Simulation summary

Crystal & Symmetry & System & Method & Remark & Result & experiment \\
\hline
Ba$_3$LaY$_3$O$_9$ & R3 & - & r²SCAN & - & volume 18 Å³/atom & - \\
Cd1 O2 Sr1 & P3121 & - & optB86b-vdW & - & volume 18 Å³/atom & - \\
HfZrGe$_2$As$_2$ & P4mm & - & optPBE-vdW & doubtful & density of states within about 0.2 eV of the Fermi level 0.387 states/eV per atom & - \\
orthorhombic SiS$_2$ & - & +1.5% uniaxial strain along [100] & HSE06+D3 & - & lattice constant a 5.648 Å; lattice constant b 10.08 Å; lattice constant c 5.535 Å; density 1.943 g/cm³; mean distance to the nearest neighbour 2.126 Å; shortest distance from Si to its first shell of neighbours 2.126 Å & SiS2 (Ibam): a = 5.564 Å (structure determination, on the paper's own axes); unstrained SiS2 (Ibam): density 2020 kg/m³ (298 K) \\
Ag$_2$B$_2$STe$_2$Se & C2 & - & GGA-PBEsol & - & volume 20 Å³/atom & - \\
Ti$_2$GeO & R3m & - & GGA-PBEsol & - & formation energy -1.5 eV/atom & - \\
Ba$_4$SrAu$_2$S$_7$O & Cm & -1.5% biaxial strain in the (100) plane & PET-MAD-S 1.6 (machine-learned potential) & - & volume 26 Å³/atom & - \\
GeSiC$_2$ & P-6m2 & - & r2SCAN+D3(BJ) & - & volume 15 Å³/atom & - \\
VGeAs & I4mm & - & GGA-PBEsol & - & elastic Debye temperature 502.4 K & - \\
Co7Al & Fm-3m & -1.5% uniaxial strain along [001] & r²SCAN & - & density of states within about 0.2 eV of the Fermi level 0.658 states/eV per atom; spin polarisation near the Fermi level -62.64 %; largest spin moment on one atom 1.919 μB; energy relative to the unstrained cell 0.290 meV/atom; uniaxial stress, positive in tension -0.694 GPa & - \\
FrScO$_2$ & I-42d & - & AM05 & - & calculated band gap 3.3 eV & - \\
AlGaSe$_2$ & Cm & - & HSE06+D3(BJ) & - & formation energy -0.7 eV/atom & - \\
MgNb2S6 & C2/m & - & GGA-PBEsol & doubtful & mean electronic relative permittivity 7.948; long-wavelength refractive index (mean over directions) 2.819 & - \\
CaV$_2$O$_6$ & C2/m & -1% uniaxial strain along [001] & vdW-DF2 & - & energy relative to the unstrained cell 0.321 meV/atom; uniaxial stress, positive in tension -0.599 GPa & - \\
BaZrAsPO$_8$ & Cm & -2.4% biaxial strain in the (001) plane, other dimensions held & GGA-PBEsol & - & calculated band gap 4.1 eV & - \\
Ga$_2$AlBSb$_4$ & P3m1 & +2% biaxial strain in the (0001) plane & rev-vdW-DF2 & - & density of states within about 0.2 eV of the Fermi level 0.060 states/eV per atom; energy relative to the unstrained cell 8.099 meV/atom; mean in-plane stress, positive in tension 2.235 GPa & - \\